Within r2SCAN+rVV10, Ta in Im-3m (at 10 GPa) is found to have a volume of 17.2 Å3/atom. Experimentally, Ta (Im-3m) at ambient pressure has a volume of 18.01 Å³/atom (diffraction).

ordered Ta$_{0.25}$Nb$_{0.75}$N in P$\bar{6}$m2 was studied in GGA-PBEsol, where its lattice parameter a equals 2.955 Å, its unit-cell parameter c equals 11.04 Å, its ρ equals 10.26 g/cm³, its average nearest-neighbour interatomic distance equals 2.191 Å, its d$_{min}$(N–first shell) equals 2.190 Å and its distance from N to its farthest first-shell neighbor equals 2.202 Å.

A sheet of Sb$_{2}$SeTe$_{2}$ was studied in GGA-PBE (remark: doubtful), where its ionization potential equals 5.00 eV.

AlInGa2P3As in Pm was studied in PET-OMat-S (machine-learned potential), where its volume equals 22.9 Å3/atom.

Ni3Cu3Sn2 in Pm (+2% uniaxial strain along [100]) was studied in r²SCAN, where its distance from Cu to its farthest first-shell neighbor equals 2.920 Å and its average Poisson strain equals -0.711 %.

Within GGA-PBE, wurtzite ZnS in P63mc (-0.5% biaxial strain in the (0001) plane) is found to have a strain energy per atom of 0.563 meV per atom and an average in-plane normal stress (+ tensile, − compressive) of -0.726 GPa.

PtCu$_{2}$Al in C2/m (uniaxial [100] strain of +2%, laterally clamped) was studied in GGA-PBE, where its electronic DOS in a window of about ±0.2 eV centered on the Fermi energy equals 0.304 states/eV per atom, its Fermi velocity averaged over the Fermi surface equals 8.370 10⁵ m/s, its strain energy per atom equals 3.418 meV per atom and its longitudinal stress in uniaxial tension (+) or compression (−) equals 4.177 GPa.

A sheet of TiSe2 (on the lattice of HfSe2) was studied in HSE06, where its calculated minimum direct band gap equals 0.894 eV.